First-principles data

| formula | space group | system | functional | remark | result | expt. |
|---|---|---|---|---|---|---|
| La2LuAlO6 | C2/m | -3.6% uniaxial strain along [010], other dimensions held | DFT (r2SCAN) | - | strain energy per atom 16.87 meV/atom; uniaxial tensile stress (negative in compression) -11.79 GPa | - |
| intermetallic LiPdCu | Imma | in the LiAuCu lattice | DFT (LDA) | - | calculated E_gap 0.00 eV | - |
| platinum palladium silicide PtPdSi2 | Pmn2_1 | - | WC | - | E_form -0.64 eV/atom | - |
| layered hexagonal AlN | P63/mmc | +2.4% uniaxial strain along [0001], other dimensions held | DFT-PBEsol | - | average high-frequency dielectric constant 4.740; directionally averaged long-wavelength refractive index 2.177; birefringence n∥ − n⊥ relative to the optic axis 0.143 | unstrained AlN (P63mc): electronic permittivity = 4.6, refractive index = 2.1 (infrared) |
| ordered Si0.5Ge0.5 | Pmma | (010) in-plane biaxial strain of +1% | Tersoff (force field) | without LO-TO splitting | highest phonon wavenumber at q = 0 (without LO–TO splitting) 495 1/cm | Si0.5Ge0.5 (diamond-type random alloy, Fd-3m): highest zone-centre phonon = 490 cm⁻¹ (film, 300 K, Raman scattering) |
| SnGeN2 | Ima2 | -3% biaxial strain in the (010) plane | PET-OMat-S (machine-learned potential) | - | mean atomic volume 13.8 Å³ per atom | - |
| MnCoSi | Pnma | - | DFT-PBEsol | - | net magnetization 0.88 Bohr magnetons per atom | - |
| HfSn2GeO8 | Cm | - | DFT-PBE | - | density ρ 6.376 g/cm^3; mean nearest-neighbour (NN) spacing 1.996 Å; unit cell dimension a 10.97 Å; unit-cell edge length b 3.974 Å; c-axis lattice parameter 7.876 Å; β angle of the conventional unit cell 110.8 ° | - |
| ordered TiSi0.5Ge0.5 | Pmmm | - | DFT-PBE | - | mean atomic volume 15.5 Å³ per atom | - |
| Ge4SSeTe2 | - | 2D form | rev-vdW-DF2 | - | electron affinity χ 3.87 eV | - |
| Sr4As2O | I4/mmm | - | HSE06@PBE | - | calculated lowest direct band-gap energy E_dir 2.050 eV | - |
| intermetallic MnCoNi6 | P4/mmm | ε = +2% along [001], all other strain components zero | DFT-PBEsol | - | near-Fermi-level density of states (DOS, window half-width ≈ 0.2 eV) 1.173 states/eV per atom; spin polarisation in the vicinity of the Fermi level -62.92 %; largest single-site spin moment (m_max) 3.265 Bohr magnetons; strain energy per atom 4.048 meV/atom; uniaxial tensile stress (negative in compression) 5.837 GPa | - |